crystal & space group & case & functional & remark & result & experiment \\
\hline
CdPbSnSe3 & P3m1 & - & LAK & - & calculated band gap 1.2 eV & - \\
ordered Li$_2$Te$_{0.25}$S$_{0.75}$ & #221 & - & DFT-LDA & - & calculated band gap 2.3 eV & - \\
alpha-alane (AlH$_3$) & - & at p = 5 GPa & DFT (PBEsol) & - & change in volume -10.02 % & - \\
AlInO$_3$ & #160 & (0001) plane strained biaxially by +1.2% & DFT (PBE) & - & volume 11 Å³/atom & - \\
Ta & #229 & (001) plane strained biaxially by +2% & DFT (PBE) & - & resistivity times mean free path, ρλ (in the basal plane) 4.557 10⁻¹⁶ Ω m²; resistivity times mean free path, ρλ (along c) 4.060 10⁻¹⁶ Ω m²; energy relative to the unstrained cell 9.696 meV/atom; mean in-plane stress, positive in tension 4.074 GPa & - \\
TlCl & #225 & constrained to the CsCl lattice & DFT (PBEsol) & doubtful & Poisson's ratio (Hill average) 0.288 & unstrained TlCl (CsCl type, Pm-3m): Poisson's ratio 0.33 (300 K, Hill average from single-crystal constants, ultrasonic pulse) \\
zinc-blende ZnSe & F-43m & -2% biaxial strain in the (111) plane & GW (G0W0 from PBE) & - & calculated smallest direct gap 2.414 eV & unstrained ZnSe (zincblende, F-43m): band gap 2.67 eV \\
L12 Ag3Au & Pm-3m & on the lattice of Ag3In & DFT (PBEsol) & - & mean distance to the nearest neighbour 2.927 Å; mean distance from the Au site to its 12 nearest neighbours 2.927 Å & - \\
defect chalcopyrite Ga$_2$ZnS$_4$ & - & - & DFT (PBEsol) & - & volume 20 Å³/atom & - \\
L12 Pd$_3$Lu & - & - & DFT (PBE) & doubtful & density of states within about 0.2 eV of the Fermi level 0.533 states/eV per atom; mean Fermi velocity 4.217 10⁵ m/s & - \\
body-centered cubic K & - & at p = 6 GPa & r2SCAN+rVV10 & - & density of states within about 0.2 eV of the Fermi level 0.651 states/eV per atom; mean Fermi velocity 7.895 10⁵ m/s & - \\
ZnCaSrN$_2$ & #63 & - & DFT (PBEsol) & doubtful & mean electronic relative permittivity 6.503; long-wavelength refractive index (mean over directions) 2.550 & - \\
Al & - & - & MEAM (force field) & - & volume 17 Å³/atom & volume 16.60 Å³/atom (diffraction) \\
Ta2IrCu & I4/mmm & - & DFT-LDA & - & density of states within about 0.2 eV of the Fermi level 0.721 states/eV per atom; mean Fermi velocity 4.623 10⁵ m/s & - \\
TaC & #187 & constrained to the TaN lattice & DFT (PBE) & - & density of states within about 0.2 eV of the Fermi level 0.741 states/eV per atom; mean Fermi velocity 4.033 10⁵ m/s & - \\
InZr$_3$N$_4$ & #221 & - & PET-OMAD-S (machine-learned potential) & - & energy of formation -1.3 eV/atom & - \\